First-principles data

When W6NaCCl18 in P1 is calculated with r2SCAN+U+rVV10, the atomic volume is 24.1 Å³/atom.
When Zn11CuY in C2/m is calculated with r²SCAN, the atomic volume is 14.9 Å³/atom.
When Rh6Ta2B in Fm-3m is calculated with r²SCAN, the atomic volume is 13.7 Å³/atom.
When Zn3Rh4Y in P4/mmm is calculated with r²SCAN, the atomic volume is 14.8 Å³/atom.
When MgCo4Ge6 in I-42m is calculated with r²SCAN, the atomic volume is 14.6 Å³/atom.
When Na4O4C in P1 is calculated with r²SCAN, the atomic volume is 14.1 Å³/atom.
When Pt2IrFe2 in Immm is calculated with r²SCAN, the atomic volume is 14.1 Å³/atom.
When SrRuAl4 in Pmma is calculated with r²SCAN, the atomic volume is 20.1 Å³/atom.
When SrGa2S4 in Fddd is calculated with r²SCAN, the atomic volume is 23.7 Å³/atom.
When La6As3PSe2 in C2/m is calculated with r2SCAN+rVV10, the atomic volume is 28.7 Å³/atom.
We ran r²SCAN on PdNi2AsTe in P21/m and found that its atomic volume is 16.8 Å³/atom.
When CoMn5 in Cmmm is calculated with r²SCAN, the atomic volume is 13.6 Å³/atom.
In the lab, PaRbF6 (Cmme) shows a volume of 17.73 Å³/atom (diffraction). When PaRbF6 in Cmme is calculated with r2SCAN+rVV10, the atomic volume is 18.4 Å³/atom.
We ran r²SCAN on ZnAuLaSr in F-43m and found that its atomic volume is 27.2 Å³/atom.
We ran r²SCAN on PrMnSi in P4/nmm and found that its atomic volume is 21.4 Å³/atom.
We ran r²SCAN on NiSmB4 in I4/mmm and found that its atomic volume is 10.3 Å³/atom.